When Z phase (TaCrN) (+0.75% (001) biaxial strain) is calculated with MACE-MPA-0 (machine-learned potential), the volume is 11 Å³ per atom.

When IrSn2 (Fm-3m) is measured, the volume is 21.22 Å³/atom (diffraction). We ran GGA-PBEsol on IrSn2 in Fm-3m and found that its volume is 21 Å³ per atom.

We ran MACE-MPA-0 (machine-learned potential) on Nb₂VMo in Fm-3m and found that its volume is 17 Å³ per atom.

When Bi₃SbS₃Te₃ in Pm ([010] axis strained uniaxially by -2.4%) is calculated with rVV10, the volume is 31 Å³ per atom.

We ran r²SCAN on Zr6CdGa in Pm-3 and found that its volume is 21 Å³ per atom.

When Fe₂Pd₃Ni in C2/m is calculated with EAM (force field), the volume is 13 Å³ per atom.

We ran r²SCAN on Cs₄TlI₄Cl in I4 and found that its volume is 54 Å³ per atom.

We ran GGA-PBEsol on MoZn2 in R-3m and found that its volume is 14 Å³ per atom.

When Ag₃Te₂ in P4mm is calculated with HSEsol+SOC, the volume is 24 Å³ per atom.

When MgHg₃SSe₂Te in Cm (-1.2% (100) biaxial strain) is calculated with HSE06, the volume is 29 Å³ per atom.

When Cu₂SnSSe₂ in Cmc2₁ is calculated with HSE06, the volume is 23 Å³ per atom.

We ran PET-MAD-S 1.6 (machine-learned potential) on La₆AsP₂Sb₃ in C2/m and found that its volume is 31 Å³ per atom.

When Ta2MoCO2 in Pm is calculated with r²SCAN, the volume is 12 Å³ per atom.

In experiments on WNi4 (I4/m), the volume is 11.67 Å³/atom (diffraction). When D1a WNi₄ is calculated with HSE06, the volume is 11 Å³ per atom.

When Si₃C in P-4m2 (-0.8% (001) biaxial strain) is calculated with GGA-PBEsol, the volume is 14 Å³ per atom.

When Hf₂Ti₂P in P-3m1 is calculated with MACE-MPA-0 (machine-learned potential), the volume is 19 Å³ per atom.

When TiNb₂Mo₃ in Cmmm is calculated with GGA-PBEsol, the volume is 16 Å³ per atom.

We ran PET-MAD-S 1.6 (machine-learned potential) on Sc₆As₃Te₂Se in C2/m and found that its volume is 22 Å³ per atom.

When Mg₃GeC₂N₆ in C2/m is calculated with PET-OMAD-S (machine-learned potential), the volume is 12 Å³ per atom.

We ran r²SCAN on HfTi₂O in Cmmm and found that its volume is 14 Å³ per atom.

When AgAlSTe in Cc is calculated with r2SCAN+D3(BJ)+SOC, the volume is 25 Å³ per atom.

When LiAgPb2I6 in R3 is calculated with HSE06, the volume is 38 Å³ per atom.

When Zr3C in Immm is calculated with LDA, the volume is 18 Å³ per atom.

We ran SevenNet-l3i5 (machine-learned potential) on Cr₁₀MnCu in C2/m and found that its volume is 12 Å³ per atom.

When TiNi3Li2 in P4/mmm is calculated with r2SCAN+SOC, the volume is 12 Å³ per atom.

We ran GGA-PBEsol on SrCaNH in R3m and found that its volume is 17 Å³ per atom.

We ran GGA-PBEsol on LaRhIn₅ in P4/mmm and found that its volume is 23 Å³ per atom.

We ran PET-MAD-S 1.6 (machine-learned potential) on Mg₅ZnO₆ in P4/mmm and found that its volume is 9 Å³ per atom.

In the lab, VRh2Sn (I4/mmm) shows a volume of 15.04 Å³/atom (diffraction). When VRh₂Sn in I4/mmm is calculated with HSE06, the volume is 15 Å³ per atom.

We ran GGA-PBEsol on TiSi₂C₃ in P3m1 (under 10 GPa pressure) and found that its volume is 11 Å³ per atom.

When InGaPSb in P3m1 (-3% (0001) biaxial strain) is calculated with PET-OMat-S (machine-learned potential), the volume is 27 Å³ per atom.

We ran MACE-MPA-0 (machine-learned potential) on MnCo₃Se₄ in P-43m and found that its volume is 19 Å³ per atom.